Simulation summary

compound	space group	system	functional	remark	result	lab value
PaSbO5	Pmma	-	r2SCAN meta-GGA	-	mass per unit volume 7.23 g/cm3; energy relative to competing phases 91 meV atom⁻¹; E_coh per atom 5.87 eV per atom	-
CaF2-type PtAl2	-	-	r²SCAN+rVV10	-	enthalpy of formation -0.9 eV per atom	formation enthalpy = -252 kJ/mol (quoted from the de Boer and Pretorius compilations)
Ca16N8SF7	P-1	-	HSE06 hybrid DFT	the magnetic order is undecided	maximum local moment m_max 0.40 μ_B; Js 0.02 T; energetic preference for ferromagnetism over the lowest-lying alternative ordering 0.0 meV per magnetic atom	-
monoclinic Y4Fe3Al16	Pm	V_Fe^{×}	r2SCAN meta-GGA	-	net magnetic moment of the vacancy supercell relative to the pristine supercell 2.07 μ_B	-